Computed values

CdI2-type MgI₂ [#164] | r2SCAN+rVV10, corrected for spin-orbit coupling | formation energy from the elements: -1.20 eV atom⁻¹; vs experimental value: formation enthalpy -86 kcal/mol (298 K)
CrF₂ [#14] | DFT-PBEsol | formation energy from the elements: -2.12 eV atom⁻¹; vs experimental value: formation enthalpy -780.7 kJ/mol (298.15 K, critical assessment of measured equilibria)
tetragonal KCuF₃ [#140] | HSE06+D3 | formation energy from the elements: -2.33 eV atom⁻¹
CsNbB₂O₆ [#31] | MS2 | formation energy from the elements: -2.57 eV atom⁻¹